Compound & Space group & Case & observed & Method & Remark & Result \\
\hline
Br2ClTl3 & P-3m1, #164 & - & - & MACE-MPA-0 (machine-learned potential) & - & bulk modulus K 18 GPa \\
NiO & R-3m, #166 & - & formation enthalpy -239.7 kJ/mol (powder, 298 K, experimental value from Kubaschewski's thermochemical tables) & DFT-HSE06 & - & ΔEf -1.49 eV atom⁻¹ \\
AlGaSb2 & Pmm2, #25 & - & - & r²SCAN+D3(BJ)-ATM & doubtful & total (electronic + ionic) dielectric constant 13.5 \\
Al3NP2 & P-4m2, #115 & -1.5% [001] uniaxial strain & - & DFT-HSE06 & - & calculated direct gap Eg,dir 1.286 eV \\
tetragonal SrZrO3 & I4/mcm & - & SrZrO3 (orthorhombic perovskite, Pnma): static permittivity 32 (300 K, parallel-plate capacitance) & r²SCAN+D3(BJ)-ATM & - & total (electronic + ionic) dielectric constant 42.2 \\
In4Al3NP6 & R3m & - & - & HISS & - & atomic volume 21.6 Å^3/atom \\
Ba2In2O5 & P21/c & - & - & DFT (LDA) & - & ΔEf -2.22 eV atom⁻¹ \\
Al2MgSe4 & P-42m, #111 & - & - & DFT-HSE06 & - & calculated bandgap energy 3.09 eV \\
Mg2STe & I-42d, #122 & under an applied pressure of 1 GPa & - & PET-OMAD-S+D3(BJ) (machine-learned potential) & - & mean κ_lat (T = 300 K) 4.355 W/m·K; in-plane (⊥ c) lattice thermal conductivity at room temperature 4.471 W/m·K; lattice thermal conductivity κL along c at room temperature 4.123 W/m·K; average κL at room temperature (isotopically pure) 4.455 W/m·K \\
Co4FeNi & P3m1, #156 & - & - & DFT-HSE06 & - & atomic volume 11.5 Å^3/atom \\
Au2Cu9Pt & P-3m1, #164 & - & - & EAM (force field) & - & C44 27.06 GPa; Voigt-Reuss-Hill Poisson ratio ν_VRH 0.356; longitudinal sound speed in the polycrystalline material 3.346 km s⁻¹; aggregate shear-wave velocity VS 1.584 km s⁻¹; Debye characteristic temperature from elastic data 227.8 K \\
AuCuY2 & Fm-3m, #225 & - & - & DFT-r2SCAN & - & lowest q = 0 optical phonon frequency ν_opt (minus sign if imaginary) 56.19 1/cm \\
AgCu5 & P4/mmm, #123 & - & - & DFT-HSE06 & without LO-TO splitting & highest-frequency Γ mode without LO–TO splitting 223 1/cm \\
BeHg3S2Se2 & Fmm2, #42 & under biaxial strain of -1% in the (001) plane & - & r²SCANh & - & calculated bandgap energy 1.05 eV \\
CaScZn4 & Pmmm & +1% biaxial strain in the (001) plane & - & DFT-PBEsol & - & mean density of states in a window of roughly ±0.2 eV centred on EF 0.586 states/eV per atom; energy relative to the unstrained structure 1.442 meV atom⁻¹; average in-plane normal stress (+ tensile, − compressive) 1.263 GPa \\
C6HfNb2Ta3 & P3m1, #156 & - & - & DFT-r2SCAN & - & a-axis length 3.180 angstrom; c lattice constant 15.57 angstrom; volumetric mass density 11.93 g/cm3; average nearest-neighbor distance ⟨dNN⟩ 2.239 angstrom \\